WC run on D03 Fe3Ga finished: density of states within about 0.4 eV of the Fermi energy = 1.007 states/eV per atom, DOS spin polarization near EF = -36.26 %, maximum local spin moment = 2.436 Bohr magnetons; vs lab value: ordered moment = 2.5 μB (for Fe)
AM05 run on CaLaAgSi3 (Fmmm), Al substituting for Si (site 1 of 2), 1 in 12 finished: density of states within about 0.4 eV of the Fermi energy = 0.365 states/eV per atom
hybrid DFT (HSE06) run on Sr2Au3ZnGa4 (P-4m2), neutral Sr vacancy, 40-atom cell finished: density of states within about 0.4 eV of the Fermi energy = 0.400 states/eV per atom
MS-PBEl run on orthorhombic tantalum silicide (Ta5Si3) (Fmmm), indium on the silicon site (In(Si)) (10-fold site), 1 of 12 replaced finished: density of states within about 0.4 eV of the Fermi energy = 0.337 states/eV per atom
HISS run on monoclinic yttrium rhodium platinum boride (YRh2PtB) (P2/m) finished: density of states within about 0.4 eV of the Fermi energy = 0.050 states/eV per atom
DFT (PBEsol) run on tetragonal ordered Ta0.5Nb0.5Ru2Co (P4/mmm), neutral antisite cobalt on the ruthenium sublattice (Co(Ru)), 32 atoms per supercell finished: density of states within about 0.4 eV of the Fermi energy = 1.077 states/eV per atom
DFT (PBEsol) run on trigonal Cu2Al3 intermetallic (P-3m1), tantalum on the copper site (Ta(Cu)), 1 of 18 replaced finished: density of states within about 0.4 eV of the Fermi energy = 0.284 states/eV per atom
r2SCAN+rVV10 run on monoclinic WPO4F (C2/c), neutral vacant oxygen site (Va(O)) (site 1 of 2), 28 atoms per supercell finished: density of states within about 0.4 eV of the Fermi energy = 0.443 states/eV per atom
DFT (r2SCAN) run on orthorhombic Ru2Al11Pb intermetallic (Imm2), near pair finished: density of states within about 0.4 eV of the Fermi energy = 0.329 states/eV per atom, pair interaction energy E_int (negative values indicate attraction) = 0.215 eV
hybrid DFT (HSE06) run on Pt9Zn2In (P4/mmm), neutral Pt vacancy (site 1 of 4), 24-atom cell finished: density of states within about 0.4 eV of the Fermi energy = 0.614 states/eV per atom
DFT (PBEsol) run on tetragonal LaAg2Al2 intermetallic (I4/mmm), indium on the silver site (In(Ag)), In doping level: 25% finished: density of states within about 0.4 eV of the Fermi energy = 0.471 states/eV per atom
TASK run on monoclinic lead tin mercury telluride (Pb3Sn2HgTe6) (Pm), bismuth on the lead site (Bi(Pb)) (site 2 of 3), 1 of 6 replaced finished: density of states within about 0.4 eV of the Fermi energy = 0.182 states/eV per atom